Simulation summary

Crystal, Space group, System, Theory, Remark, Result, expt.
BiFeO6Ti2, #107, -, DFT (PBEsol), -, density of states within about 0.2 eV of the Fermi level 0.548 states/eV per atom; spin polarisation near the Fermi level -56.70 %; largest spin moment on one atom 3.335 μB, -
Al3As4In2P, #44, (001)-plane biaxial strain: +1%, MACE-MPA-0+D3(BJ) (machine-learned potential), -, "energy relative to the unstrained cell 1.147 meV/atom; mean in-plane stress, positive in tension 0.746 GPa", -
CaBr2, R-3m, on the lattice of SrBr2, rev-vdW-DF2, -, mean electron effective mass 0.37 electron masses, -
BePb3S4, #123, -, r2SCAN meta-GGA, -, hole mass (harmonic mean over directions) 0.259 m_e, -
Ge4SSeSn4Te6, #6, (001)-plane biaxial strain: -2%, DFT (PBEsol), -, "energy relative to the unstrained cell 5.933 meV/atom; mean in-plane stress, positive in tension -1.718 GPa", -
C2H3P, #36, at the lattice parameters of C2H3As, r2SCAN+rVV10, -, calculated smallest direct gap 3.656 eV, -
Cu4Se5Te, #87, -, MACE-MPA-0 (machine-learned potential), -, volume 19.0 Å³ per atom, -
rhombohedral Al4C3, -, -, HSE06 hybrid DFT, doubtful: it includes the strain energy of another functional's geometry, formation energy -0.20 eV per atom, "formation enthalpy -209.2 kJ/mol (hexagonal, 298 K)"
MoO3, #9, -, DFT (PBEsol), -, onset of strong absorption (10 per μm) 3.036 eV; reflectance at 589 nm 24.59 %; refractive index at 589 nm 2.967; extinction coefficient at 589 nm 0.009; refractive index at 193 nm 1.158; extinction coefficient at 193 nm 0.764, MoO3 (Pnma): refractive index 2.3
Au3Mo, #139, -, AM05, -, net magnetic moment 0.25 μB per atom, -
AlBIn2N4, #187, -, r2SCAN meta-GGA, -, lattice constant a 3.481 Å; lattice constant c 9.269 Å; density 5.522 g/cm³; mean distance to the nearest neighbour 2.010 Å, -
Rh, Fm-3m, -1% uniaxial strain along [110], r2SCAN-L, -, volume 14.0 Å³ per atom, unstrained Rh (Fm-3m): volume 13.75 Å³/atom (diffraction)
C6H4ClNO, #4, under an applied pressure of 1.5 GPa, mTASK, -, calculated smallest direct gap 1.684 eV, -
RuScZn5, #123, (001)-plane biaxial strain: -1.2%, MACE-MPA-0 (machine-learned potential), doubtful: it relaxed to a cell whose proportions differ from the given one's by over 8%, "energy relative to the unstrained cell 0.795 meV/atom; mean in-plane stress, positive in tension -0.574 GPa", -
Ba2CuPt3Sn4, #115, "[001] axis strained by +4.5%, remaining dimensions unchanged", r2SCAN meta-GGA, -, "density of states within about 0.2 eV of the Fermi level 0.511 states/eV per atom; uniaxial stress, positive in tension 4.607 GPa", -
CoCs5O2Se, #123, -, MS-PBEl, -, largest spin moment on one atom 1.798 μB, -
Ge4Pd3Sr2Zn, #115, -, r2SCAN meta-GGA, -, volume 19.9 Å³ per atom, -
BiTeU, #129, (001)-plane biaxial strain: +1%, mBEEF, -, density of states within about 0.2 eV of the Fermi level 0.945 states/eV per atom; spin polarisation near the Fermi level 78.53 %; largest spin moment on one atom 2.710 μB, -
LiLuNiPb, F-43m, -, DFT (PBEsol), -, hole mass (harmonic mean over directions) 0.241 m_e, -
β-O5V2, -, under uniaxial strain of +1% in the [010] direction, r2SCAN+D3(BJ), -, lattice constant a 6.241 Å; lattice constant b 3.584 Å; lattice constant c 6.992 Å; density 3.863 g/cm³; mean distance to the nearest neighbour 1.702 Å; shortest distance from O to its first shell of neighbours 1.575 Å, "O5V2 (P21/m): a = 7.102, b = 3.567, c = 6.274 Å (powder X-ray diffraction, on the paper's own axes); unstrained O5V2 (shcherbinaite, Pmmn): density 3.36 g/cm³ (synthetic)"
S8TiZr3, #65, -, DFT (PBEsol), -, formation energy -1.41 eV per atom, -
Al2GeP4Sn, #38, "Amm2 configuration, 100% heteroatomic pairs", DFT-LDA, doubtful: it includes the strain energy of another functional's geometry, energy relative to the Fmm2 order 3.583 meV/atom, -
Mg3S2Se4Zn3, #156, -, DFT (PBEsol), -, hole mass (harmonic mean over directions) 0.394 m_e; shear modulus (Hill average) 20.90 GPa; Young's modulus (Hill average) 56.12 GPa; elastic constant C11 90.58 GPa; elastic constant C12 47.55 GPa, -
AlFeMnMo, #216, -, vdW-DF-C09, -, bulk modulus 255 GPa, -